Compound; Symmetry; Case; Method; Result; experimental value
Mg5Rh2Pd; Immm; -; DFT (LDA); "G-modulus 48 GPa; E-modulus 124 GPa"; -
Ba4Zr4Al14Te; P2/m; -; DFT-r2SCAN; enthalpy of formation -0.5 eV/atom; -
La3YS6; P2_1/m; -; DFT-HSE06; calculated band-gap energy 1.6 eV; -
Ge3SiO8; P-42_1m; -; DFT-r2SCAN; "G-modulus 165 GPa; E-modulus 409 GPa"; -
In3Al5O12; Ia-3d; H at an interstitial site; the study of a defect (r²SCAN, against HSE06's band edges); mid-gap defect formation energy in the most favourable chemical-potential limit 0.20 eV; -
LiGdHg7Zn7Se8S8; Cm; -; DFT-HSE06; calculated band-gap energy 1.5 eV; -
Ti27CuC26; Fm-3m; treated as non-magnetic; DFT-r2SCAN; V/N 10 A^3/atom; -
calcite-type chromium(III) borate; -; -; r²SCAN+U; V/N 9 A^3/atom; volume = 8.59 Å³/atom (diffraction)
KAlSi2S6; I4/mcm; -; r²SCAN+rVV10; enthalpy of formation -1.1 eV/atom; -
ZnPSe2S; P-1; -; DFT-HSE06; V/N 26 A^3/atom; -
AgInZrF8; C2/c; (110) face; DFT-r2SCAN; E_surf 0.4 J/m2; -
Rb2Os2O9; P-1; -; DFT-HSE06; calculated min. direct gap 2.73 eV; -